We ran r²SCAN on Cu<sub>2</sub>AlBSe<sub>4</sub> (I-4, tetragonal) and found that its average volume per atom is 19.2 Å³/atom. When marcasite-type nickel diarsenide is calculated with r²SCAN, the average volume per atom is 16.3 Å³/atom. Measurements on NiAs2 (Pnnm) find a volume of 16.29 Å³/atom (diffraction). We ran r²SCAN on TaNiSi (Pnma, orthorhombic) and found that its average volume per atom is 13.2 Å³/atom. We ran HSE06 on Ba<sub>3</sub>SrTa<sub>2</sub>O<sub>9</sub> (P6<sub>3</sub>/mmc, hexagonal) and found that its average volume per atom is 16.6 Å³/atom. When it is measured, the volume is 16.34 Å³/atom (diffraction). When Pt<sub>32</sub>C (Pm-3m, cubic) (spin-paired calculation) is calculated with r²SCAN, the average volume per atom is 15.1 Å³/atom. We ran r²SCAN on CuGe<sub>64</sub>Cl (R3m, rhombohedral) (spin-paired calculation) and found that its average volume per atom is 22.8 Å³/atom. When clinopyroxene CaFeSi<sub>2</sub>O<sub>6</sub> is calculated with HSE06, the average volume per atom is 11.4 Å³/atom. As measured, it has a volume of 11.25 Å³/atom (diffraction). We ran r2SCAN+rVV10 on CaSbF<sub>5</sub> (Cmcm, orthorhombic) and found that its average volume per atom is 13.5 Å³/atom.